Computed values

Compound & Symmetry & Case & lab value & Theory & Remark & Result \\
\hline
Heusler ZrRu$_2$Sn & - & +1% (001) biaxial strain, out-of-plane dimension fixed & - & HISS & - & E$_{strained}$ − E$_{unstrained}$ 5.480 meV per atom; average in-plane stress (σ$_{xx}$ + σ$_{yy}$)/2 (tensile > 0) 5.253 GPa \\
Ag3Au5 & Amm2 & - & - & EAM (force field) & - & aggregate shear-wave velocity V$_S$ 1.425 km/s; Debye temperature from elastic constants 187.2 K \\
Ag3O & P-31m & - & - & optB88-vdW & - & formation energy per atom -0.18 eV per atom \\
Lu$_2$AsBi & #166 & - & - & LDA & - & calculated E$_g$ 0.00 eV \\
HfPt$_5$ & #65 & - & - & rev-vdW-DF2 & - & DOS near E$_F$ (about ±0.2 eV) 0.740 states/eV per atom \\
Na$_2$Cu$_2$SnTe$_4$ & #12 & - & - & HSE06 & - & calculated E$_g$ 0.00 eV \\
L10 PtMn & - & under uniaxial strain of -1.6% in the [001] direction & unstrained PtMn (P4/mmm): ordered moment 4.3 μB (for Mn, at room temperature) & r2SCAN+rVV10 & doubtful: the run may have ended in a false, metastable or unconverged electronic or spin state & DOS near E$_F$ (about ±0.4 eV) 0.326 states/eV per atom; max. atomic spin moment m$_s$ 4.006 μB \\
LiO8 & F222 & - & - & rVV10 & - & mean atomic volume 10.1 Å3/atom \\
NbGe2 & I4/mmm & - & - & r²SCAN & without LO-TO splitting & highest-frequency Γ mode without LO–TO splitting 215 cm-1 \\
YRu$_2$Ga$_2$B & #123 & - & - & r²SCAN & - & ρλ along the c-axis 27.65 10⁻¹⁶ Ω m² \\
IrSeF & #160 & - & - & rVV10 & - & mean atomic volume 17.8 Å3/atom \\
MgLaSn$_2$ & #123 & - & - & MACE-MPA-0 (machine-learned potential) & - & modulus of rigidity (Hill average) 26.17 GPa; Hill-averaged Young's modulus 66.25 GPa; elastic tensor component C$_{11}$ 65.03 GPa; elastic tensor component C$_{12}$ 28.68 GPa; elastic tensor component C$_{13}$ 36.68 GPa; elastic tensor component C$_{33}$ 103.8 GPa \\
Sc$_2$Ru$_4$BCSi$_2$ & #38 & same cell size and shape as Sc$_2$Co$_4$BCSi$_2$ & - & vdW-DF3-opt2 & - & DOS near E$_F$ (about ±0.2 eV) 0.536 states/eV per atom \\
chalcopyrite AgAlS$_2$ & - & - & - & rMS-RPBEl & - & formation energy per atom -0.70 eV per atom \\
Ge$_3$Sn & #166 & - & - & GFN1-xTB (tight binding) & - & mean atomic volume 26.3 Å3/atom \\
Ta$_4$AlW$_5$ & #123 & (001) biaxial strain, ε = +0.5% & - & EAM (force field) & - & E$_{strained}$ − E$_{unstrained}$ 0.824 meV per atom; average in-plane stress (σ$_{xx}$ + σ$_{yy}$)/2 (tensile > 0) 1.578 GPa \\